Computed values

Task: estimate the MACE-MPA-0 (machine-learned potential) result for FeCoPt in C2/m.
Answer: V/N 13.2 Å3/atom

Task: estimate the PET-OMAD-S (machine-learned potential) result for Al2H in No. 166.
Answer: V/N 11.6 Å3/atom

Task: estimate the rigid-ion Morse (force field) result for n = 2 Ruddlesden–Popper Sr3Ti2O7 (+1% biaxial strain in the (001) plane).
Answer: V/N 13.3 Å3/atom
In the lab, unstrained Sr3Ti2O7 (I4/mmm) shows a volume of 12.92 Å³/atom (diffraction).

Q: What does PBE give for BaPbHf2O6 in P4/mmm?
A: The V/N is 14.6 Å3/atom.